formula & symmetry & system & functional & result & experiment \\
\hline
B20 AuBe & - & - & DFT (PBEsol) & lattice constant a 4.678 Å; density 13.36 g/cm³; mean distance to the nearest neighbour 2.494 Å; shortest distance between two atoms 2.494 Å & a = 4.668 Å (FeSi type (B20)) \\
wurtzite indium arsenide & - & - & DFT (PBEsol) & lattice constant a 4.298 Å; lattice constant c 7.063 Å; density 5.578 g/cm³; mean distance to the nearest neighbour 2.635 Å; shortest distance between two atoms 2.635 Å & a = 4.274 Å (wurtzite); InAs (sphalerite, F-43m): density 5.66 g/cm³ \\
cubic As$_3$Ge$_5$ & Pm$\bar{3}$m & - & DFT (PBE) & lattice constant a 5.435 Å & - \\
rock-salt tantalum carbide & Fm$\bar{3}$m & - & DFT (PBEsol) & lattice constant a 4.443 Å; density 14.61 g/cm³; mean distance to the nearest neighbour 2.222 Å; shortest distance between two atoms 2.222 Å & a = 4.46 Å (fcc), density 14.5 g/cm³ (fcc) \\
cubic C$_3$GeSi$_4$ & P$\bar{4}$3m & - & DFT (PBE) & lattice constant a 4.698 Å & - \\
trigonal Mg$_2$SSe$_3$Zn$_2$ & P3m1 & - & r2SCAN meta-GGA & lattice constant a 4.053 Å; lattice constant c 13.25 Å & - \\
hexagonal MoNbS$_2$Se$_2$ & P$\bar{6}$m2 & Cr-on-Mo substitution, on 1 of 4 sublattice sites & r²SCAN+rVV10 & lattice constant a 3.316 Å; lattice constant c 12.56 Å; mean distance from the doped site to its 6 nearest neighbours 2.456 Å; change in volume per atom -0.913 % & - \\
orthorhombic Na$_2$SeO$_4$ (sodium selenate) & Fddd & - & DFT (PBEsol) & lattice constant a 6.113 Å; lattice constant b 10.16 Å; lattice constant c 12.61 Å & a = 6.099, b = 10.163, c = 12.59 Å (diffraction, on the paper's own axes) \\
tetragonal Hf$_2$O$_8$SiSn & I$\bar{4}$m2 & - & DFT (PBE) & lattice constant a 6.769 Å; lattice constant c 6.423 Å & - \\
BaCu2Se2 & I4/mmm & S substituting for Se, 1 in 10 & r2SCAN meta-GGA & lattice constant a 4.027 Å; lattice constant c 13.12 Å; mean distance from the doped site to its 4 nearest neighbours 2.366 Å; change in volume per atom -1.083 % & - \\
hexagonal Ti (titanium) & P6/mmm & - & DFT (PBEsol) & lattice constant a 4.515 Å; lattice constant c 2.800 Å; density 4.825 g/cm³; mean distance to the nearest neighbour 2.671 Å; shortest distance between two atoms 2.607 Å & a = 4.613, c = 2.825 Å (5.7 K, X-ray diffraction); Ti (P63/mmc): density 4.5 g/cm³ (wire) \\
tetragonal FeLiP & P4/nmm & Cu-on-Li substitution, x_Cu = 25% & r2SCAN meta-GGA & lattice constant a 3.650 Å; lattice constant c 5.666 Å; mean distance from the doped site to its 9 nearest neighbours 2.684 Å; change in volume per atom -4.081 % & - \\
monoclinic GeN$_8$Si$_3$Sn$_2$ & Pm & - & DFT (PBE) & lattice constant a 8.127 Å; lattice constant b 3.114 Å; lattice constant c 8.243 Å; β of the conventional cell 119.3 ° & - \\
trigonal AlAs$_2$Ga$_2$Sb & P3m1 & - & DFT (PBE) & lattice constant a 4.173 Å; lattice constant c 10.24 Å & - \\
MnSiN2 & Pna21 & Ga substituting for Si, 1 in 8 & r2SCAN meta-GGA & lattice constant a 5.286 Å; lattice constant b 6.473 Å; lattice constant c 5.047 Å; mean distance from the doped site to its 4 nearest neighbours 1.915 Å; change in volume per atom 0.847 % & - \\
rhombohedral antimony selenide & - & - & PBE+D3(BJ) & lattice constant a 4.025 Å; lattice constant c 28.05 Å; density 6.084 g/cm³; mean distance to the nearest neighbour 2.836 Å; mean spacing of the layers 9.348 Å & Sb2Se3 (R-3m): a = 4.02 Å (film, 15 nm, RHEED); Sb2Se3 (orthorhombic, Pnma): density 5.81 g/cm³ (298 K) \\
trigonal C$_4$Cs$_4$PdPt & P$\bar{3}$m1 & - & DFT (PBE) & lattice constant a 5.750 Å; lattice constant c 10.56 Å & - \\
2H-zinc selenide & - & Mg-on-Zn substitution, on 1 of 18 sublattice sites & DFT (PBEsol) & lattice constant a 3.992 Å; lattice constant c 6.557 Å; mean distance from the doped site to its 4 nearest neighbours 2.541 Å; change in volume per atom 0.923 % & - \\
GaAlNAs & P3m1 & Zn substituting for Al, 11.1% Zn & DFT (PBEsol) & lattice constant a 3.509 Å; lattice constant c 6.016 Å; mean distance from the doped site to its 3 nearest neighbours 2.264 Å; change in volume per atom -0.146 % & - \\
monoclinic In$_3$N$_7$Sc$_4$ & C2/m & - & r2SCAN meta-GGA & lattice constant a 10.23 Å; lattice constant b 4.569 Å; lattice constant c 7.221 Å & - \\
monoclinic ReW$_6$ & C2/m & vanadium-on-W substitution (next to 2 Re and 6 W), x_V = 8.33% & r2SCAN meta-GGA & lattice constant a 18.06 Å; lattice constant b 4.443 Å; lattice constant c 2.729 Å; mean distance from the doped site to its 8 nearest neighbours 2.706 Å; change in volume per atom -1.181 % & - \\
monoclinic Ge$_2$O$_8$SiSn & C2/m & Cl-on-O substitution (next to 2 Ge and 1 Si), x_Cl = 4.17% & r2SCAN meta-GGA & lattice constant a 9.098 Å; lattice constant b 5.904 Å; lattice constant c 4.558 Å; mean distance from the doped site to its 3 nearest neighbours 2.312 Å; change in volume per atom 6.366 % & - \\
tetragonal barium tungstate & - & - & DFT (PBE) & lattice constant a 5.700 Å; lattice constant c 12.90 Å & a = 5.65, c = 12.725 Å (tetragonal) \\
ScN & - & (001) film, about 9 Å thick & DFT (PBE) & lattice constant a 3.186 Å; mean distance to the nearest neighbour 2.192 Å; height between the outermost atoms 6.667 Å & - \\
trigonal S$_2$Se$_4$Sn$_3$ & P3m1 & - & PBE+D3(BJ) & lattice constant a 3.783 Å; lattice constant c 17.82 Å & - \\
Hf2Ti2AlN3 & P63/mmc & Zr substituting for Hf, 25% Zr & r2SCAN meta-GGA & lattice constant a 3.106 Å; change in volume per atom 0.620 % & - \\
Ba4HgCdSn2 & R-3m & - & DFT (PBE) & lattice constant a 6.000 Å; lattice constant c 29.41 Å; density 5.975 g/cm³; mean distance to the nearest neighbour 3.665 Å; shortest distance between two atoms 3.658 Å & - \\
TeI (tellurium monoiodide) & - & 2D sheet & PBE+D3(BJ) & lattice constant a 8.049 Å; lattice constant b 9.870 Å; height between the outermost atoms 4.691 Å & - \\
CuAl & R-3m & Fe substituting for Cu, 1 in 16 & DFT (PBEsol) & lattice constant a 2.740 Å; lattice constant c 12.21 Å; mean distance from the doped site to its 12 nearest neighbours 2.645 Å; change in volume per atom -0.634 % & - \\
rhombohedral CoRh & R$\bar{3}$m & - & DFT (PBE) & lattice constant a 2.646 Å; lattice constant c 12.73 Å; density 10.45 g/cm³; mean distance to the nearest neighbour 2.614 Å; shortest distance between two atoms 2.614 Å & - \\
orthorhombic Na$_2$Pt & Cmcm & with +1.5% equibiaxial strain applied parallel to (10$\bar{1}$0) & DFT (PBE) & lattice constant a 5.014 Å; lattice constant c 6.226 Å & - \\
monoclinic As$_3$Cd$_4$Cs & C2/m & - & DFT (PBEsol) & lattice constant a 7.762 Å; lattice constant b 4.484 Å; lattice constant c 12.85 Å; density 6.121 g/cm³; mean distance to the nearest neighbour 2.792 Å; mean distance from Cs to its 12 nearest neighbours 3.850 Å & - \\